Computed values

compound & symmetry & case & theory & atomic volume [Å³/atom] & measured \\
\hline
trigonal ordered GeS$_{1.6}$Se$_{0.4}$ & P-3m1 & - & PBE+D3(BJ) & 20 & - \\
cinnabar-type mercury telluride & - & - & SevenNet-0 (machine-learned potential) & 33 & HgTe (F-43m): volume = 33.70 Å³/atom (diffraction) \\
monoclinic Bi$_{4}$AsO$_{4}$I & C2/m & +2.25% [100] uniaxial strain & SevenNet-l3i5 (machine-learned potential) & 21 & - \\
Pb2GaNbO6 & P4/mmm & - & GGA-PBE & 13 & - \\